| Formula | Space group | Case | Theory | Remark | Result | measured |
|---|---|---|---|---|---|---|
| Ca2MnBr6 | - | Te at the Br position (Te_Br) (next to 2 Ca and 1 Mn) in a sheet, 1 in 18 | HSE06 | - | theoretical widest gap near the Fermi level 2.419 eV; theoretical gap between filled and empty levels 1.165 eV; net spin moment of the cell 14 μB; largest spin moment on one atom 4.585 μB | - |
| Sc6GaN7 | I4/mmm, No. 139 | Mg at the Sc position (Mg_Sc) (site 1 of 3), 3.33% Mg | HSE06 | - | theoretical widest gap near the Fermi level 0.994 eV; theoretical gap between filled and empty levels 0.000 eV | - |
| ordered AlP0.25As0.75 | P-4m2, No. 115 | - | PBEsol+D3(BJ) | - | theoretical widest gap near the Fermi level 1.258 eV; theoretical gap between filled and empty levels 1.258 eV | - |
| LiCa2NTe | P4/mmm | Zn substituting for Li, 1 in 6 | HSE06 | - | theoretical widest gap near the Fermi level 1.294 eV; theoretical gap between filled and empty levels 0.000 eV | - |
| ScIn3GaN5 | R3m | - | DD-r2SCANH | - | theoretical widest gap near the Fermi level 1.623 eV; theoretical gap between filled and empty levels 1.623 eV | - |
| K2Cu3Se4O12 | P-1, No. 2 | neutral missing Cu atom (V_Cu) (site 1 of 2), 42-atom cell | HSE06 | doubtful | theoretical widest gap near the Fermi level 1.814 eV | - |
| strontium dialuminate | C2/c, No. 15 | Sc at the Al position (Sc_Al) (site 2 of 2), 1 in 8 | HSE06 | - | theoretical widest gap near the Fermi level 5.441 eV; theoretical gap between filled and empty levels 5.441 eV | SrAl4O7 (C2/c): optical gap 5.11 eV (powder, doped with 15% Dy3+, combustion synthesis, UV absorption) |
| PtCuPS2 | Cmc21 | neutral Cu-on-Pt antisite, 30-atom cell | HSE06 | - | theoretical widest gap near the Fermi level 0.480 eV; theoretical gap between filled and empty levels 0.000 eV | - |
| Ag2CdSiS4 | Pmn21, No. 31 | Ge at the Cd position (Ge_Cd), 1 in 4 | LDA | - | theoretical widest gap near the Fermi level 1.238 eV; theoretical gap between filled and empty levels 1.238 eV | undoped Ag2CdSiS4 (Pmn21): band gap 2.56 eV (powder, diffuse reflectance) |
| In5Ga3P4As4 | R3m, No. 160 | - | HSE06 | - | theoretical widest gap near the Fermi level 0.695 eV; theoretical gap between filled and empty levels 0.695 eV | - |
| BeCd3Zn2Te6 | P1, No. 1 | neutral antisite Cd on the Te sublattice (Cd_Te) (site 4 of 6), 24-atom cell | HSE06 | - | theoretical widest gap near the Fermi level 0.449 eV; theoretical gap between filled and empty levels 0.000 eV | - |
| tetragonal Rb2KInF6 | - | Ge at the In position (Ge_In), 1 in 4 | DD-PBE0 | - | theoretical widest gap near the Fermi level 6.108 eV; theoretical gap between filled and empty levels 4.400 eV; net spin moment of the cell 1 μB; largest spin moment on one atom 0.331 μB | - |
| delafossite ScCuO2 | R-3m, No. 166 | Rh at the Sc position (Rh_Sc), 1 in 7 | mTASK | - | theoretical widest gap near the Fermi level 2.407 eV; theoretical gap between filled and empty levels 2.407 eV | undoped ScCuO2 (3-layer polytype, R-3m): optical gap 3.88 eV (powder, UV-vis absorption spectra) |
| CuV2F12 | - | O at the F position (O_F) (site 6 of 6) in a sheet, 8.33% O | HSE06 | - | theoretical widest gap near the Fermi level 2.285 eV; theoretical gap between filled and empty levels 2.285 eV; net spin moment of the cell 2 μB; largest spin moment on one atom 1.238 μB | - |
| Ge2As2Te5 | P-3m1, No. 164 | Re at the Ge position (Re_Ge), 12.5% Re | r2SCAN0 | doubtful | theoretical widest gap near the Fermi level 0.517 eV; theoretical gap between filled and empty levels 0.517 eV; net spin moment of the cell 1.002 μB; largest spin moment on one atom 0.859 μB | - |
| K2NiF4-type distrontium titanate | - | Y at the Sr position (Y_Sr), 1 in 10 | r2SCAN | - | theoretical widest gap near the Fermi level 2.758 eV; theoretical gap between filled and empty levels 0.000 eV | undoped Sr2TiO4 (I4/mmm): band gap 3.52 eV (powder, 295 K, diffuse reflectance) |